Compound; Symmetry; observed; Method; V/N [Å³ per atom]
Ba₃SiTe₅; P4/ncc, tetragonal; -; r²SCAN; 38
KLaSiO₄; Pnma, orthorhombic; -; r²SCAN; 14
Mg₁₃GaTe₇Se₇; R3, rhombohedral; -; HSEsol; 29
Au2In; I4/mmm; -; r²SCAN; 19
NaSr₆O₆(O₂); Cm, monoclinic; -; r²SCAN; 16
Ba₃Ag₂O₅; Immm, orthorhombic; -; r²SCAN; 18
YHfN₂; I4₁/amd, tetragonal; -; r²SCAN; 13
caesium oxalate (Cs₂C₂O₄); Pbam, orthorhombic; Cs2C2O4 (P21/c): volume 19.46 Å³/atom (diffraction); r²SCAN+rVV10; 18